First-principles data

Q: What does r2SCAN give for NiIrSi4 (P4/mmm)?
A: The formation energy is -0.5 eV atom⁻¹.

Q: What does r2SCAN give for SrPtO3 (Pnma, #62)?
A: The formation energy is -1.7 eV atom⁻¹.

Task: estimate the r²SCAN+U+rVV10 result for Co4(HPO2Cl)(H2PO2)3Cl4·4H2O (P1).
Answer: formation energy -1.2 eV atom⁻¹

Task: estimate the r2SCAN result for TiCuAg2 (P4/nmm).
Answer: formation energy 0.0 eV atom⁻¹

Task: estimate the r2SCAN result for Al3GeSe2 (P3m1, #156).
Answer: formation energy -0.5 eV atom⁻¹

Task: estimate the PBEsol result for Pt2HfIn (Fm-3m, #225).
Answer: formation energy -0.8 eV atom⁻¹

Q: What does r²SCAN+rVV10 give for CsRh40Te8 (P4/mmm, #123)?
A: The formation energy is -0.1 eV atom⁻¹.

Q: What does r2SCAN give for Ca3La2Ge5 (Cmcm, #63)?
A: The formation energy is -0.8 eV atom⁻¹.

Q: What does PBEsol give for InGaW3O12 (P213)?
A: The formation energy is -2.0 eV atom⁻¹.

Task: estimate the HSE06 result for Pb2HfO4 (P42/mbc).
Answer: formation energy -2.2 eV atom⁻¹

Task: estimate the r²SCAN+rVV10 result for ThSnSe3 (Cmcm, #63).
Answer: formation energy -1.3 eV atom⁻¹

Q: What does r2SCAN give for PdSn2 (Fm-3m, #225)?
A: The formation energy is -0.3 eV atom⁻¹.
Experimentally, PdSn2 (I41/acd) has a formation enthalpy of -150 kJ/mol, or -0.518 eV per atom (at 300 K, by direct drop calorimetry).

Q: What does r2SCAN give for alpha-Mg2V2O7?
A: The formation energy is -2.8 eV atom⁻¹.
Experiment gives Mg2V2O7 (triclinic, P-1) a formation enthalpy of -2835.9 kJ/mol (298 K).

Task: estimate the PBEsol result for Ba2B2O5 (P-1).
Answer: formation energy -2.8 eV atom⁻¹

Task: estimate the r2SCAN result for FeNi11Al4 (I4/mmm, #139).
Answer: formation energy -0.4 eV atom⁻¹

Q: What does r²SCAN+rVV10 give for Sr5N3 (Cmcm, #63)?
A: The formation energy is -0.7 eV atom⁻¹.

Q: What does r²SCAN+rVV10 give for MgCO3 (Cmcm)?
A: The formation energy is -2.2 eV atom⁻¹.
In experiments on MgCO3 (magnesite, R-3c), the formation enthalpy is -1095.8 kJ/mol, or -2.2714 eV/atom (298.15 K).

Task: estimate the HSE06 result for Ca3Al3Ge2TaO14 (P321, #150).
Answer: formation energy -2.8 eV atom⁻¹

Q: What does r2SCAN give for GeSi3 (P-4m2, #115)?
A: The formation energy is 0.0 eV atom⁻¹.

Q: What does r²SCANh give for Sr16Bi7PdPtSc7O48 (P1, #1)?
A: The formation energy is -2.5 eV atom⁻¹.

Q: What does r2SCAN give for Co5Sn11Ru3Te13 (P-1)?
A: The formation energy is -0.2 eV atom⁻¹.

Q: What does r2SCAN give for Mg2Mo3O8 (P63mc, #186)?
A: The formation energy is -2.4 eV atom⁻¹.

Q: What does r2SCAN give for Zr4Al4C7 (P-3m1, #164)?
A: The formation energy is -0.6 eV atom⁻¹.

Q: What does r2SCAN give for Ca12Gd5ZrTiTa5O36 (P-1)?
A: The formation energy is -3.4 eV atom⁻¹.